DFT results

crystal; space group; system; method; remark; result; experimental value
ordered Mg0.4Cd0.6S; Cm; -; PBEsol; -; static relative permittivity 8.3; -
Ta2TiSi2C5; P3m1; -4.5% biaxial strain in the (11-20) plane; r2SCAN; -; lowest zone-center optical phonon frequency (negative if imaginary) 55.59 cm^-1; -
YVOSe2; C2/m; -; HISS; doubtful; calculated electronic band gap 0.95 eV; -
TlTeS; Cmcm; at 4.5 GPa; rMGGAC; doubtful; D(E) averaged from about 0.2 eV below to about 0.2 eV above EF 0.298 states/eV per atom; -
NbCdI4; C2/m; -; r2SCAN+D3(BJ); -; atomic volume 33.8 Å³/atom; -
LuC3O6H3; R3m; -; PBEsol; without LO-TO splitting; highest phonon wavenumber at q = 0 (without LO–TO splitting) 2952 cm^-1; -
CdCuAg4; C2/m; -; PBEsol; without LO-TO splitting; highest phonon wavenumber at q = 0 (without LO–TO splitting) 185 cm^-1; -
B1 SrO; -; ε_biax = -1.6% in the (001) plane; DD-r2SCANH; -; calculated electronic band gap 6.03 eV; unstrained SrO (Fm-3m): band gap = 5.7 eV
ordered Mg3Ga0.5Al0.5; Amm2; -; r2SCAN; doubtful; D(E) averaged from about 0.2 eV below to about 0.2 eV above EF 0.451 states/eV per atom; -
MgBe3Se4; P63mc; -; r2SCAN; -; electron effective mass m* 0.50 mₑ; -
Cu4As; I4/m; +2.4% [110] uniaxial strain, lateral dimensions fixed; HSE06; -; calculated electronic band gap 0.00 eV; -
ScInO3; P6_3/mmc; -; PBEsol; -; lowest zone-center optical phonon frequency (negative if imaginary) -145.4 cm^-1; -
Ag3GaP2O8; C2/m; -; MACE-MPA-0 (machine-learned potential); -; atomic volume 12.5 Å³/atom; -
AgTl4AlSe8; P-42m; -; HSE06; -; heat of formation -0.37 eV/atom; -
PtZn2In; I-4m2; -; PBEsol; -; atomic volume 15.7 Å³/atom; -
MgCdH2O2F2; Pm; -; r2SCAN+D3(BJ)-ATM; without LO-TO splitting; highest phonon wavenumber at q = 0 (without LO–TO splitting) 3631 cm^-1; -
V10AgAu; C2/m; -; r2SCAN; -; Debye temperature (elastic) 396.9 K; -
A7 Sb; -; -; LDA; -; lowest zone-center optical phonon frequency (negative if imaginary) 102.8 cm^-1; -
CsRbSc2O4; P-6m2; -; MACE-MPA-0 (machine-learned potential); -; bulk modulus B0 95 GPa; -
Bi2S2Se; Immm; -; LDA; -; atomic volume 28.6 Å³/atom; -
delafossite AgAlO2; R-3m; -; LDA; -; atomic volume 10.7 Å³/atom; AgAlO2 (P63/mmc): volume = 11.09 Å³/atom (diffraction)
Hf2NbN2; R-3m; -; PBEsol; -; ρλ product along [001] 7.414 10⁻¹⁶ Ω m²; -
CrTi2SiC4; P3m1; -; PBEsol; -; bulk modulus B0 186 GPa; -
Al4CO4; Cmc2_1; under uniaxial strain of +0.75% in the [001] direction; PBEsol; without LO-TO splitting; highest phonon wavenumber at q = 0 (without LO–TO splitting) 890 cm^-1; -